Calculated properties

At the PBE level, monoclinic K3Fe2O3(PO4) (Cm, monoclinic) shows a net magnetization of 0.00 μB/atom.
Experiment gives CaSiN2 (Pbca) a volume of 12.11 Å³/atom (150 K, diffraction). According to HSE06, tetragonal CaSiN2 (P41212, tetragonal) has a volume per atom of 12.4 Å3/atom.
According to PBEsol, harmonic, hexagonal rubidium cadmium antimonide RbCdSb (P63/mmc, hexagonal) (element: Rb) has a minimum PBEsol ω_opt at Γ (< 0 if imaginary) of 32 1/cm, a GGA-PBEsol frequency of the top Gamma-point phonon excluding the LO shift of 164 1/cm, a min ωph(q) over cell-doubling q (PBEsol, < 0 if imaginary) of 21 1/cm, a most negative phonon frequency (PBEsol, 0 if no imaginary modes) of 0 1/cm, an upper edge of the PBEsol phonon spectrum of 172 1/cm and a ⟨ωph⟩ from PBEsol of 83 1/cm.
At the r²SCAN+U level, orthorhombic LiMnSbO4 (Imma, orthorhombic) shows a calculated band gap Eg of 1.58 eV.
According to r²SCAN, orthorhombic manganese iron antimonide Mn3FeSb4 (Cmce, orthorhombic) has a volume per atom of 21.0 Å3/atom.
According to r²SCAN+rVV10, triclinic (ClO2F)(ClF3) (P1, triclinic) has a net magnetization of 0.00 μB/atom.
According to PBE, tetragonal manganese platinum nitride MnPt2N (I4/mmm, tetragonal) has a volume per atom of 12.6 Å3/atom.
According to r²SCAN, triclinic V5O4(PO4)2 (P1, triclinic) has a net magnetization of 0.05 μB/atom.
At the PBE level, cubic intermetallic Sc4Ir7Sn6 (Im-3m, cubic) shows an E_f of -0.61 eV per atom.
In the lab, RhSbSe (pyrite-type derivative) shows a density of 8.56 g/cm³ (298 K, ordered, X-ray density). According to r²SCAN+D4, orthorhombic RhSbSe (Pmn21, orthorhombic) has a ρ of 8.18 g cm⁻³ and an E_compound − E_competing phases of 19 meV/atom.
According to r²SCAN, monoclinic potassium ruthenium oxide K2RuO4 (C2/m, monoclinic) has a ρ of 3.24 g cm⁻³ and a crystal binding energy relative to isolated atoms of 4.25 eV per atom.
At the r²SCAN+rVV10 level, cubic thallium tin bromide Tl2SnBr6 (Fm-3m, cubic) shows a ρ of 5.95 g cm⁻³, an E_compound − E_competing phases of 6 meV/atom and a crystal binding energy relative to isolated atoms of 2.79 eV per atom.
According to r²SCAN, triclinic lithium zinc oxide Li6Zn5O8 (P1, triclinic) has a ρ of 4.23 g cm⁻³ and a crystal binding energy relative to isolated atoms of 3.84 eV per atom.
According to HSE06, orthorhombic barium lanthanum sulfide BaLa2S4 (Pnma, orthorhombic) has an E_f of -2.42 eV per atom.
According to r²SCAN+rVV10, orthorhombic lithium barium gold antimonide LiBa2AuSb2 (Pmmn, orthorhombic) has a volume per atom of 30.9 Å3/atom.
At the r²SCAN+rVV10 level, hexagonal lithium silver germanide Li3AgGe (P-6m2, hexagonal) shows a volume per atom of 15.8 Å3/atom.
At the r²SCAN level, NaLuSe2 (R-3m) shows a ρ of 6.02 g cm⁻³, an E_compound − E_competing phases of -148 meV/atom and a crystal binding energy relative to isolated atoms of 4.55 eV per atom.
At the r²SCAN+rVV10 level, Cs4Fe4O9 (P-3) shows a ρ of 4.29 g cm⁻³ and a crystal binding energy relative to isolated atoms of 4.55 eV per atom.
According to PBE, orthorhombic CuS has a net magnetization of 0.00 μB/atom.
At the PBE level, cubic intermetallic LuHfRh2 (Fm-3m, cubic) shows an E_f of -0.86 eV per atom.
At the HSE06 level, monoclinic aluminum thorium niobium oxide AlThNbO6 (Cm, monoclinic) shows a calculated lowest direct bandgap of 4.84 eV, a ρ of 6.42 g cm⁻³ and an E_compound − E_competing phases of 56 meV/atom.
At the PBE level, hexagonal intermetallic Sc6CoSn2 (P-62m, hexagonal) shows a ρ of 4.73 g cm⁻³, an E_compound − E_competing phases of 24 meV/atom, a crystal binding energy relative to isolated atoms of 4.49 eV per atom and an electronic density of states at the Fermi level N(EF) of 1.44 per eV per atom.
At the HSE06 level, triclinic TaSBr3 (P-1, triclinic) shows a calculated band gap Eg of 2.51 eV.
At the r²SCAN level, orthorhombic thorium nickel sulfide Th2Ni3S2 (Cmcm, orthorhombic) shows an E_f of -1.00 eV per atom.